Computed values

Task: estimate the PW91 result for neutral V(Ir) (next to 10 Ir and 2 Ru) in RuIr6 in C2/m, No. 12 (Ru-rich limit, 28-atom supercell) (remark: doubtful: it includes the strain energy of another functional's geometry).
Answer: formation energy 1.84 eV

Experimentally, undoped GaN (P63mc) has a band gap of 3.4 eV (bulk).
Q: What does HSE06@PBE give for In(Ga) in GaN (gallium(III) nitride) (substitution level 1/18)?
A: The calculated widest gap near the Fermi level is 2.712 eV and the calculated gap between filled and empty levels is 2.712 eV.

Task: estimate the r²SCAN result for Sn(Ga) in GaAl2N3 in P3m1, No. 156 (substitution level 1/4) (remark: doubtful).
Answer: net spin moment of the cell 0.417 μB and largest spin moment on one atom 0.046 μB

As measured, Pd (fcc, Fm-3m) has a mean surface energy of 2.1 J/m².
Q: What does EAM (force field) give for a (001)-oriented surface of Pd (palladium) (17.6 Å thick film)?
A: The surface energy is 1.63 J/m2.

Task: estimate the PBEsol result for a (001)-oriented surface of CoF2 (cobalt difluoride) in P42/mnm, No. 136 (4.8 Å thick film).
Answer: work function 4.81 eV

Q: What does HSE06 give for the (100) surface of Zn2SeS in Pmn21 (7.8 Å film)?
A: The calculated band gap is 3.60 eV.

Q: What does PBE give for the (11-20) surface of InGaNAs in R3m (5.6 Å film)?
A: The electron affinity is 4.63 eV.

Task: estimate the r²SCAN result for BaCaZr2O6 in P4/mmm, No. 123.
Answer: volume 14.4 Å³/atom

Q: What does PBE give for the rock-salt scandium mononitride (001) surface in Fm-3m, No. 225 (20.3 Å thick film)?
A: The work function is 3.58 eV.

Q: What does MS2 give for the monoclinic sodium hydroxide (010) surface (10.1 Å thick film)?
A: The ionization potential is 4.22 eV.

Q: What does PBE give for Ag2NiSn in P4/nmm?
A: The formation energy is 0.01 eV/atom.

Q: What does PBEsol give for the Ni3Sn4 (001) surface in C2/m, No. 12 (15.0 Å thick film)?
A: The density of states within about 0.2 eV of the Fermi level is 0.558 states/eV per atom.

Q: What does r²SCAN give for Al(In) (5-fold site) in In2S3 (indium sulphide) in P61, No. 169 (substitution level 1/12) (remark: doubtful: it includes the strain energy of another functional's geometry)?
A: The substitution energy is -1.05 eV.

Task: estimate the WC result for the HfPtSi2 (100) surface in Pmn21, No. 31 (8.2 Å thick film) (remark: doubtful: it includes the strain energy of another functional's geometry).
Answer: surface energy 1.32 J/m2

Task: estimate the SevenNet-0 (machine-learned potential) result for NbTe4 (niobium tetratelluride) in P4/mcc, No. 124.
Answer: formation energy -0.37 eV/atom

Task: estimate the PBEsol result for the CuPt-ordered In0.5Ga0.5Sb (11-20) surface (6.7 Å thick film).
Answer: surface energy 0.49 J/m2

Task: estimate the PBE result for Bi(Pb) (site 2 of 2) in Pb2ZrTiO6 (PZT 50/50) in P4mm, No. 99 (substitution level 1/8) (remark: doubtful).
Answer: net spin moment of the cell 0.926 μB and largest spin moment on one atom 0.146 μB

Measurements on VC (Fm-3m) find a formation enthalpy of -100.83 kJ/mol, or -0.52254 eV/atom (298 K).
Q: What does r²SCAN give for cubic vanadium monocarbide (remark: doubtful: it includes the strain energy of another functional's geometry)?
A: The formation energy is -0.59 eV/atom.

Task: estimate the PBE result for the δ-Ni2Al3 (0001) surface (14.8 Å thick film).
Answer: mean distance to the nearest neighbour 2.440 Å, distance between the film's outermost nuclei 13.18 Å and shortest distance between two atoms 2.432 Å

Task: estimate the PW91 result for a sheet of HfZrSn2Se8.
Answer: density of states within about 0.4 eV of the Fermi level 0.215 states/eV per atom

In the lab, GaSe (P-6m2) shows an ionisation energy of 5.4 eV (ultraviolet photoemission in ultrahigh vacuum).
Q: What does rev-vdW-DF2 give for a two-dimensional (2D) nanosheet of GaSe (gallium(II) selenide) in P-6m2, No. 187 (2-layer stack)?
A: The ionization potential is 5.60 eV.

Task: estimate the PBEsol result for the marcasite-type ruthenium ditelluride (010) surface in Pnnm, No. 58 (6.4 Å thick film).
Answer: ionization potential 4.79 eV

Task: estimate the r²SCAN result for Mg(In) in AuInGe2N4 in I-4, No. 82 (substitution level 1/4) (remark: doubtful).
Answer: density of states within about 0.4 eV of the Fermi level 0.140 states/eV per atom

Task: estimate the PBE result for the Co2PtPd (110) surface in Pmmm, No. 47 (8.7 Å thick film).
Answer: work function 5.05 eV